Crystal & Symmetry & Case & experiment & Method & Result \\
\hline
Al3 B2 N6 Y1 & #8 & - & - & rev-vdW-DF2 & ρ 3.569 g/cm3; average nearest-neighbor distance ⟨d$_{NN}$⟩ 1.694 Å; cell length a 12.18 Å; cell length b 2.831 Å; cell parameter along the c axis 7.896 Å; conventional unit-cell parameter β 109.7 degrees \\
O3 Si1 Sn1 & #155 & - & - & PBEsol & ρ 5.767 g/cm3; average nearest-neighbor distance ⟨d$_{NN}$⟩ 1.917 Å; cell length a 5.390 Å; cell parameter along the c axis 13.37 Å; average Sn-site bond length (3 nearest neighbors) 2.227 Å \\
Cd5 S4 Te1 & #119 & - & - & PBE & ρ 4.863 g/cm3; average nearest-neighbor distance ⟨d$_{NN}$⟩ 2.607 Å; cell length a 4.304 Å; cell parameter along the c axis 30.16 Å; average Cd-site bond length (4 nearest neighbors) 2.630 Å \\
Hf2 O9 Sn1 Sr3 & #123 & - & - & PBE & ρ 6.936 g/cm3; average nearest-neighbor distance ⟨d$_{NN}$⟩ 2.229 Å; cell length a 4.137 Å; cell parameter along the c axis 12.35 Å; average Sn-site bond length (6 nearest neighbors) 2.061 Å \\
Ge5 Pb6 Sn1 & #156 & - & - & PBEsol & ρ 8.965 g/cm3; average nearest-neighbor distance ⟨d$_{NN}$⟩ 2.878 Å; cell length a 3.386 Å; cell parameter along the c axis 32.17 Å; average Pb-site bond length (4 nearest neighbors) 3.310 Å \\
Mg1 P2 Si1 & #33 & - & Mg1 P2 Si1 (chalcopyrite, I-42d): density = 2.296 g/cm³ (X-ray) & PBEsol & ρ 2.278 g/cm3; average nearest-neighbor distance ⟨d$_{NN}$⟩ 2.311 Å; cell length a 6.548 Å; cell length b 8.051 Å; cell parameter along the c axis 6.324 Å; average P-site bond length (2 nearest neighbors) 2.250 Å \\
HfGe2SiO8 & Pmmm & - & - & PBE & ρ 6.549 g/cm3; average nearest-neighbor distance ⟨d$_{NN}$⟩ 1.883 Å; cell length a 2.940 Å; cell length b 6.368 Å; cell parameter along the c axis 6.500 Å \\
Al3 In1 Sb4 & #160 & - & - & PBE & ρ 4.469 g/cm3; average nearest-neighbor distance ⟨d$_{NN}$⟩ 2.714 Å; cell length a 4.475 Å; cell parameter along the c axis 43.88 Å; average Sb-site bond length (4 nearest neighbors) 2.742 Å \\
delafossite InAgO$_2$ & #166 & - & a = 3.276, c = 18.875 Å (3-layer polytype, powder X-ray diffraction) & r2SCAN & ρ 7.138 g/cm3; average nearest-neighbor distance ⟨d$_{NN}$⟩ 2.108 Å; cell length a 3.290 Å; cell parameter along the c axis 18.96 Å; average In-site bond length (6 nearest neighbors) 2.184 Å \\
Mo1 N2 Zr1 & #123 & - & - & PBEsol & ρ 8.297 g/cm3; average nearest-neighbor distance ⟨d$_{NN}$⟩ 2.205 Å; cell length a 3.118 Å; cell parameter along the c axis 4.430 Å; average Mo-site bond length (6 nearest neighbors) 2.208 Å \\
L12 Pd3Au & Pm-3m & +1% biaxial strain in the (110) plane & - & PBE & ρ 13.31 g/cm3; average nearest-neighbor distance ⟨d$_{NN}$⟩ 2.798 Å; minimum first-shell distance around Pd 2.798 Å; longest Pd–neighbour distance in the first coordination sphere 2.853 Å; strain perpendicular to the (110) plane -0.962 % \\
Hg1 Li1 Na1 & #187 & - & - & PBE & ρ 5.373 g/cm3; average nearest-neighbor distance ⟨d$_{NN}$⟩ 3.021 Å; cell length a 5.008 Å; cell parameter along the c axis 3.280 Å; average Li-site bond length (3 nearest neighbors) 2.892 Å \\
Cd1 Cu1 O6 Zn4 & #8 & - & - & PBE & ρ 5.705 g/cm3; average nearest-neighbor distance ⟨d$_{NN}$⟩ 2.003 Å; cell length a 12.23 Å; cell length b 3.329 Å; cell parameter along the c axis 7.930 Å; conventional unit-cell parameter β 105.8 degrees \\
YInTaNbO8 & P2 & - & - & r2SCAN & ρ 6.734 g/cm3; average nearest-neighbor distance ⟨d$_{NN}$⟩ 1.964 Å; cell length a 5.003 Å; cell length b 5.746 Å; cell parameter along the c axis 5.199 Å; conventional unit-cell parameter β 92.69 degrees \\
AgNiPCl & R3m & - & - & PBEsol & ρ 5.925 g/cm3; average nearest-neighbor distance ⟨d$_{NN}$⟩ 2.325 Å; cell length a 3.199 Å; cell parameter along the c axis 22.11 Å; average Cl-site bond length (6 nearest neighbors) 2.673 Å \\
Cd2SnGeO6 & R3 & - & - & PBEsol & ρ 7.491 g/cm3; average nearest-neighbor distance ⟨d$_{NN}$⟩ 1.984 Å; cell length a 5.407 Å; cell parameter along the c axis 13.45 Å; average Cd-site bond length (3 nearest neighbors) 2.183 Å \\